Simulation summary

compound, symmetry, system, experimental value, theory, remark, result
monoclinic Cs3RhF6, C2/m, "uniaxial ε_[010] = +2%, ε_⊥ = 0", -, B3PW91, -, calculated E_g (direct) 4.780 eV
triclinic C6H6GaIO2, P-1, -, -, HSE03, -, calculated energy band gap 4.1 eV
rhombohedral GaIn4AsSb4, R3m, [0001] axis strained uniaxially by +1%, -, r2SCAN, -, length of lattice vector a 4.515 Å; cell parameter along the c axis 56.01 Å; density ρ 5.497 g/cm^3; average nearest-neighbor distance 2.751 Å; minimum distance from In to its nearest neighbors 2.661 Å; distance from indium to the furthest atom in its first coordination sphere 2.843 Å
trigonal CdHfN2, P3m1, -, -, vdW-DF-C09, -, hole conductivity effective mass (directional harmonic mean) 0.347 m_e; modulus of rigidity (Hill average) 43.95 GPa; E_Hill 121.8 GPa; C11 319.8 GPa; C12 111.3 GPa
Bi2In2Sb2Se9, C2/m, -, -, SCAN+rVV10, -, V/N 27 Å^3/atom
MnCoSi, P-62m, -, -, OFR2, -, magnetization M 1.2 Bohr magnetons per atom
Na2AgTl3S6, C2/m, +0.75% biaxial strain in the (001) plane, -, SCAN+rVV10, -, V/N 21 Å^3/atom
trigonal HfWSi2C4, P3m1, ordered P3m1 structure with 20% unlike-atom pairs, -, WC, -, density of states N(E) averaged over approximately E_F ± 0.4 eV 0.361 states/eV per atom
trigonal Hg3Be5S7Se, P3m1, (10-10) plane strained biaxially by +0.8%, -, r2SCAN, -, total energy per atom referenced to zero strain 1.115 meV/atom; avg. in-plane stress (+ = tension) 1.248 GPa
monoclinic CoFe8Pt3, P2/m, -, -, PBEsol, -, density ρ 12.27 g/cm^3; average nearest-neighbor distance 2.547 Å; length of lattice vector a 5.155 Å; b-axis length 3.683 Å; cell parameter along the c axis 8.162 Å; lattice parameter β (conventional cell) 107.7 deg
tetragonal ordered Hf0.2Ti0.8W, P4/mmm, -, -, HSE06, -, E_f 0.2 eV atom⁻¹
trigonal Al6N2P3As, P3m1, 2 GPa, -, GAM, -, reflectance (589 nm) 24.48 %; index of refraction n for 589 nm light 2.954; extinction coefficient κ (λ = 589 nm) 0.103; index of refraction n for 193 nm light 1.885; extinction coefficient κ (λ = 193 nm) 2.532
tetragonal LiZn2ScO4, I-42m, lattice parameters set to LiZn2GaO4 values, -, PBEsol, -, bulk modulus 134 GPa
tetragonal Fe4TiSi3, P4/mmm, (001) plane strained biaxially by -2%, -, PBEsol+DMFT, -, largest persistent d-electron local moment in the paramagnet 0.062 μ_B; maximum instantaneous local moment of a d shell 1.573 μ_B; mass enhancement factor 1.312
rock-salt NbC, -, shear strain of +2.25% between the [110] and [001] directions, -, MACE-MPA-0 (machine-learned potential), -, total energy per atom referenced to zero strain 2.534 meV/atom; τ_shear 3.158 GPa
stannite Cu2CdSnS4, I-42m, [100] axis strained uniaxially by -0.5%, -, MACE-MPA-0+D3(BJ) (machine-learned potential), -, V/N 21 Å^3/atom
Au5Al, P4/mmm, +0.8% biaxial strain in the (001) plane, -, EAM (force field), -, V/N 17 Å^3/atom
MgCuInTe3, Cm, -, -, PBEsol, -, V/N 31 Å^3/atom
monoclinic CoPSe, P21/c, (100) plane strained biaxially by -1.2%, -, r2SCAN, -, V/N 15 Å^3/atom
monoclinic ordered W0.6Mo0.4N, Cm, (001) plane strained biaxially by -1%, -, PBEsol, -, V/N 10 Å^3/atom
triclinic CrPt4, P-1, -, -, MGGAC, -, calculated energy band gap 0.0 eV
orthorhombic PdNi2CuIn2, Cmmm, -, -, vdW-DF-C09, doubtful: it includes the strain energy of another functional's geometry, E_f 0.1 eV atom⁻¹
alpha-NiMoO4, C2/m, +1.6% biaxial strain in the (100) plane, "unstrained NiMoO4 (C2/m): ordered moment 1.62 μB (for Ni, 1.5 K, neutron powder diffraction)", B3PW91, -, largest single-site spin moment (m_max) 1.706 μ_B
trigonal Ni2AuIn2, P3m1, 16 GPa, -, PBEsol, -, V/N 15 Å^3/atom
rhombohedral SbInF6, R-3, -, -, r2SCAN, -, bulk modulus 15 GPa
CrTi2NbN4, R3m, -, -, MACE-MPA-0 (machine-learned potential), -, E_f -1.2 eV atom⁻¹
RbK2Cu3P2, R-3m, +1.5% uniaxial strain along [11-20], -, PBEsol, -, calculated energy band gap 1.2 eV
triclinic C10H10Cl2CdN6O2, P-1, 3 GPa, -, rev-vdW-DF2, -, calculated energy band gap 2.2 eV
PdNb2Se6, C2/m, -, -, rVV10, -, V/N 23 Å^3/atom
hexagonal Pt2PbGe2, P63/mmc, -, -, PBEsol, -, frequency of the lowest Γ-point optical mode (negative values denote imaginary frequencies) 33.68 1/cm
cubic Hf3N4, -, [111] axis strained uniaxially by -1.2%, -, GLLB-SC, -, hole conductivity effective mass (directional harmonic mean) 0.504 m_e
Fe3Al, Fm-3m, -, saturation moment per atom 1.3 μB, MS-B86bl, -, magnetization M 1.7 Bohr magnetons per atom